r2SCAN meta-GGA predicts that monoclinic TaLa₂SbO₈ [Cm] (-1% biaxial strain in the (010) plane) has a m_e* of 1.51 m₀. r2SCAN+rVV10 predicts that orthorhombic NbAgK₂S₄ [Fddd] (remark: doubtful) has a m_e* of 1.67 m₀. DFT (PBEsol) gives cubic cadmium thiogallate [Fd-3m] (+1.2% uniaxial strain along [001]) a m_e* of 0.11 m₀. As measured, unstrained CdGa2S4 (I-4) has an electron mass of 0.19 m_e (single crystal, in the basal plane, 10 K, analysis of measured exciton spectra). r2SCAN meta-GGA predicts that LaScSi2O7 [C2] (+1.6% biaxial strain in the (010) plane) has a m_e* of 2.20 m₀. DFT-LDA predicts that orthorhombic ordered Ba₀.₅Sr₀.₅ZrO₃ [Pmm2] has a m_e* of 0.56 m₀. DFT (PBEsol) predicts that monoclinic SnAl₂Mg₃O₈ [Cm] has a m_e* of 0.34 m₀. WC predicts that rhombohedral TiCs₂Br₃I₃ [R3m] (remark: doubtful) has a m_e* of 1.92 m₀. r2SCAN meta-GGA predicts that h-boron nitride [P6₃/mmc] (-1% uniaxial strain along [11-20]) has a m_e* of 0.55 m₀. GLLB-SC gives hexagonal ordered W₀.₅Mo₀.₅Te₂ [P-6m2] (+1.5% biaxial strain in the (0001) plane) a m_e* of 0.76 m₀. LAK gives alpha-Sr₃P₂O₈ [R-3m] (-1% uniaxial strain along [11-20]) a m_e* of 0.46 m₀. DFT (PBEsol) predicts that hexagonal cadmium sulfide [P6₃mc] has a m_e* of 0.11 m₀. In experiments on CdS (phase not stated), the electron mass is 0.21 m_e (weighted average over directions). DFT (PBE) predicts that trigonal ordered HfS₁.₅Se₀.₅ [P3m1] has a m_e* of 0.56 m₀.